DFT (LDA) gives BiZnTe (space group #31) (remark: doubtful) a density of electronic states g(E) within roughly 0.2 eV on either side of the Fermi level of 0.350 states/eV per atom. DFT (LDA) gives Y2AgSi (space group Fm-3m) (on the lattice of La2AgSi) a density of electronic states g(E) within roughly 0.2 eV on either side of the Fermi level of 0.906 states/eV per atom and an average vF of 2.737 10⁵ m/s. DFT (r2SCAN) gives Al₂O₃ (space group #36) (biaxial ε∥ = +1%, (001) plane) a longest center-to-vertex distance in the O coordination polyhedron of 1.808 Å and a strain component in the direction normal to (001) of -0.572 %. HSEsol predicts that ZnRh₃Y₂ (space group #166) has a density of electronic states g(E) within roughly 0.2 eV on either side of the Fermi level of 0.436 states/eV per atom. DFT (PBEsol) predicts that w-AlN has a mean atomic volume of 10 Å³/atom. As measured, it has a volume of 10.43 Å³/atom (diffraction). GW (G0W0@r2SCAN) predicts that Al₆PAs₅ (space group #115) (pressure: 1 GPa) has a calculated E_gap of 2.2 eV. WC gives CoGe₂ (space group #64) (biaxial ε∥ = +1.5%, (001) plane) a density of electronic states g(E) within roughly 0.4 eV on either side of the Fermi level of 0.478 states/eV per atom. SevenNet-l3i5 (machine-learned potential) gives CoAl (space group P213) (remark: without LO-TO splitting) a highest Γ-point phonon frequency of 376 cm⁻¹. DFT (PBEsol) gives Ga7P5As2 (space group R3m) a CBM effective mass of 0.19 m_0. DFT (LDA) predicts that ScYP₂ (space group #166) has a density of electronic states g(E) within roughly 0.2 eV on either side of the Fermi level of 0.134 states/eV per atom. DFT (LDA) gives K2S (space group Fm-3m) a Hill shear modulus of 10.58 GPa, a Hill Young's modulus EH of 27.62 GPa, an elastic stiffness c11 of 39.61 GPa, an elastic stiffness c12 of 15.53 GPa and an elastic stiffness c44 of 9.71 GPa. DFT (r2SCAN) gives ordered Cs₀.₅Rb₀.₅F (space group #123) a calculated minimum direct band gap of 7.014 eV. DFT (r2SCAN) predicts that Fr2AgSbBr2Cl4 (space group I4/mmm) (remark: without LO-TO splitting) has a highest Γ-point phonon frequency of 241 cm⁻¹. MACE-MPA-0+D3(BJ) (machine-learned potential) predicts that Zn₂Li₂AsP (space group #8) has a mean atomic volume of 15 Å³/atom. PET-OMat-S (machine-learned potential) gives Ir₄ScY₃ (space group #123) an E_form of -0.8 eV/atom. hybrid DFT (HSE06) predicts that ordered Cd₀.₈Zn₀.₂Se (space group #119) has a calculated minimum direct band gap of 1.606 eV.